r2SCAN meta-GGA gives trigonal Cd<sub>3</sub>SiS (space group No. 156) a formation energy of 0.06 eV per atom.
PET-OMAD-S (machine-learned potential) gives trigonal Cd<sub>4</sub>Zn<sub>2</sub>S<sub>3</sub>Se<sub>3</sub> (space group No. 156) an elastic constant C44 of 16.24 GPa.
r2SCAN meta-GGA gives MoB4 (space group Immm) (+2% biaxial strain in the (001) plane, other dimensions held) a theoretical band gap of 0.00 eV.
DFT (PBEsol) gives trigonal Y<sub>3</sub>ScIn<sub>4</sub>Al<sub>4</sub>N<sub>12</sub> (space group No. 156) a formation energy of -0.87 eV per atom.
r2SCAN meta-GGA predicts that orthorhombic KBiHf<sub>2</sub>O<sub>6</sub> (space group No. 38) (relaxed from orthorhombic Amm2) has a theoretical smallest direct gap of 4.277 eV.
DFT (PBE) predicts that rock-salt PbTe (+1.5% axial strain in the [111] direction) has a lattice constant a of 6.581 Å, a density of 7.806 g/cm³, a mean distance to the nearest neighbour of 3.290 Å, a shortest distance from Pb to its first shell of neighbours of 3.290 Å, a longest distance from Pb to its first shell of neighbours of 3.290 Å and a mean transverse strain of -0.495 %. Measurements on unstrained PbTe (Fm-3m) find a = 6.454 Å (300 K). Measurements on unstrained PbTe (cubic, Fm-3m) find a density of 8219 kg/m³ (300 K).
DFT (PBE) predicts that a two-dimensional structure of InS has an ionization energy of 6.49 eV.
PBE+D3 gives monoclinic CdZnGa<sub>4</sub>O<sub>8</sub> (space group No. 12) (remark: doubtful) a hole mass (harmonic mean over directions) of 1.645 m_e.
PET-OMat-S+D3(BJ) (machine-learned potential) predicts that InGa2Al3As6 (space group Cm) (-0.5% biaxial strain in the (001) plane) has a volume of 23.6 Å³ per atom.
DFT (PBEsol) predicts that tetragonal Sr<sub>2</sub>HfTiO<sub>6</sub> (space group No. 123) has a lattice constant a of 5.654 Å, a lattice constant c of 4.033 Å, a density of 6.410 g/cm³, a mean distance to the nearest neighbour of 2.141 Å, a shortest distance from Sr to its first shell of neighbours of 2.827 Å and a longest distance from Sr to its first shell of neighbours of 2.840 Å.
PET-OMat-S (machine-learned potential) gives trigonal TiSi<sub>2</sub>C<sub>3</sub> (space group No. 156) ((0001) plane strained biaxially by -0.75%) a volume of 11.3 Å³ per atom.
r2SCAN meta-GGA gives B-Ta<sub>2</sub>O<sub>5</sub> (at 4 GPa) a lattice constant a of 12.76 Å, a lattice constant b of 4.825 Å, a lattice constant c of 5.493 Å, a density of 8.975 g/cm³, a mean distance to the nearest neighbour of 1.893 Å and a shortest distance from Ta to its first shell of neighbours of 1.842 Å. When Ta2O5 (C2/c) is measured, a = 12.785, b = 4.854, c = 5.528 Å (X-ray powder diffraction, on the paper's own axes). When Ta2O5 (phase not stated) at ambient pressure is measured, the density is 8.02 g/cm³.
DFT-LDA predicts that hexagonal Pd<sub>2</sub>SeTe (space group No. 187) ((0001) plane strained biaxially by -2%) has a theoretical band gap of 0.00 eV.
DFT (PBE) gives trigonal Sr<sub>3</sub>ZrTi<sub>2</sub>O<sub>9</sub> (space group No. 164) (uniaxial [0001] strain of +3%, laterally clamped) a theoretical smallest direct gap of 2.352 eV.
DFT (PBEsol) predicts that alpha-NaVO<sub>3</sub> has a lattice constant a of 10.65 Å, a lattice constant b of 9.540 Å, a lattice constant c of 5.898 Å, a density of 2.873 g/cm³, a mean distance to the nearest neighbour of 1.815 Å and a β of the conventional cell of 109.8 °. As measured, NaVO3 (C2/c) has a = 10.543, b = 9.458, c = 5.876 Å (powder XRD, on the paper's own axes) and a density of 2.91 g/cm³ (α, monoclinic, single crystal, directly measured).
DFT (PBEsol) gives tetragonal BaFe<sub>2</sub>PBi (space group No. 107) a density of states within about 0.2 eV of the Fermi level of 0.800 states/eV per atom, a spin polarisation near the Fermi level of -16.86 % and a largest spin moment on one atom of 0.172 μB.
MACE-MPA-0 (machine-learned potential) gives trigonal BAlPSb (space group No. 156) a shear modulus (Hill average) of 41.04 GPa, a Young's modulus (Hill average) of 106.3 GPa, an elastic constant C11 of 155.1 GPa, an elastic constant C12 of 66.84 GPa, an elastic constant C13 of 42.52 GPa and an elastic constant C33 of 164.1 GPa.
DFT (PBE) predicts that zinc-blende SiSn (remark: doubtful: it includes the strain energy of another functional's geometry) has a formation energy of 0.16 eV per atom.
SevenNet-0 (machine-learned potential) predicts that ZnO ((0001) plane strained biaxially by +1.5%) has a volume of 12.6 Å³ per atom. Measurements on unstrained ZnO (P63mc) find a volume of 11.90 Å³/atom (293 K, diffraction).
PBE+D4 gives γ-AgI ((001) plane strained biaxially by +1.5%) a mean electronic relative permittivity of 5.069 and a long-wavelength refractive index (mean over directions) of 2.252. Experimentally, unstrained AgI (sphalerite, F-43m) has a refractive index of 2.22 (at 589 nm). Experimentally, unstrained AgI (zincblende, F-43m) has an electronic permittivity of 4.9.
DFT (PBE) predicts that monoclinic InGa<sub>2</sub>N<sub>3</sub> (space group No. 8) has a lattice constant a of 12.36 Å, a lattice constant b of 3.332 Å, a lattice constant c of 7.947 Å, a density of 6.232 g/cm³, a mean distance to the nearest neighbour of 1.996 Å and a β of the conventional cell of 105.2 °.
DFT (PBE) predicts that m-HfO<sub>2</sub> (under biaxial strain of +1.5% in the (001) plane, other dimensions fixed) has a mean distance to the nearest neighbour of 2.100 Å, a shortest distance from Hf to its first shell of neighbours of 2.066 Å and a longest distance from Hf to its first shell of neighbours of 2.307 Å.
r2SCAN meta-GGA gives rhombohedral HfTi<sub>4</sub>Cr<sub>2</sub>N<sub>7</sub> (space group No. 160) a theoretical band gap of 0.00 eV.
DFT (PBE) predicts that orthorhombic CuInPI (space group No. 24) (+3% [010]/[001] shear strain) (remark: doubtful: the gap is so narrow that the bands may be inverted) has a hole mass (harmonic mean over directions) of 0.168 m_e.